Mg4 Nb1 Pd5 (P4/mmm, No. 123) | DFT (PBEsol) | volume: 16 Å³/atom
As1 Cu1 F5 (C2/c, No. 15), O_F defect (next to 1 As), 1 in 20 | r²SCAN+D3(BJ) (remark: not the ground state) | net spin moment of the cell: 5 μB | largest spin moment on one atom: 1.054 μB
Cu2 Mn1 Pt1 (I4/mmm, No. 139) | DFT (PBEsol) | elastic constant C12: 161.1 GPa | elastic constant C13: 151.6 GPa | elastic constant C33: 233.7 GPa | elastic constant C44: 100.6 GPa | largest spin moment on one atom: 3.663 μB | Poisson's ratio (Hill average): 0.331
Ca1 Sn1 Zn1 (P6_3mc, No. 186) | DFT (PBEsol) | volume: 23 Å³/atom; vs measured: volume = 23.86 Å³/atom (diffraction)
Ag2 Au1 In1 Sc4 (R-3m, No. 166), V_Ag[0] defect, 32-atom cell | AM05 | density of states within about 0.4 eV of the Fermi level: 0.957 states/eV per atom
Al4 Cu3 Mn1 (P4/mmm, No. 123) | DFT-LDA (remark: doubtful: the run may have ended in a false, metastable or unconverged electronic or spin state) | net moment: 0.0 μB/atom
Rh2 Sb1 (Pnma, No. 62), Sb_Rh[0] defect (site 2 of 2), 24-atom cell | OFR2 | density of states within about 0.4 eV of the Fermi level: 0.530 states/eV per atom
orthorhombic ZnGeN2 (Pna2_1, No. 33), Be_Zn defect, 1 in 8 | HISS | calculated widest gap near the Fermi level: 4.259 eV | calculated gap between filled and empty levels: 4.259 eV; vs measured: undoped ZnGeN2 (Pna21): band gap = 3.42 eV (powder)